HSE06 predicts that the (100) surface of Cd5Se3Te2 in I-4m2 (4.4 Å film) has a calculated bandgap of 2.5 eV. Experimentally, CdSe0.6Te0.4 (hexagonal, P63mc) has a band gap of 1.55 eV (film, optical absorption). vdW-DF-cx gives the As2Ga3P (100) surface in C2 (5.9 Å film) a calculated bandgap of 0.3 eV. HSE06 gives the Al2Sn4Sr3 (010) surface in C2/m (6.8 Å film) a calculated bandgap of 0.0 eV. PBEsol gives Au6Si in R-3 a calculated bandgap of 0.0 eV. sX-LDA gives the Cs2H5N (010) surface in Cm (8.8 Å film) a calculated bandgap of 3.0 eV. HSE03 predicts that NbS3SeSn in Pm has a calculated bandgap of 0.0 eV. HSE06 predicts that the Al7Ga2W2 (010) surface in C2/m (12.2 Å film) has a calculated bandgap of 0.0 eV. HSE06 gives Cu2MoSe4 in P-42m a calculated bandgap of 1.4 eV. HSE12s gives CoV7 in I4/mmm a calculated bandgap of 0.0 eV. OFR2 gives the Ag3Mg2Sc2 (0001) surface in R-3m (21.3 Å film) a calculated bandgap of 0.0 eV. LDA gives a (111) slab of NNi6Pd2 (about 8 Å thick (on the ordered crystal's own axes), with Co for the outermost Ni) a calculated bandgap of 0.0 eV. LDA gives the (010) surface of Hg3Zn2SeTe4 in Imm2 (8.9 Å film) a calculated bandgap of 0.8 eV. r²SCAN gives Nb3Si2Ti in Fmm2 a calculated bandgap of 0.0 eV. HSE06 predicts that the (001) surface of Mg2InBi in Pmmn (10.5 Å film) has a calculated bandgap of 0.0 eV. PBEsol predicts that ordered Ba0.5Sr0.25Ca0.25Se0.25S0.75 in Pm has a calculated bandgap of 1.9 eV. vdW-DF-cx gives Hf2N2Zr in R3m a calculated bandgap of 0.0 eV.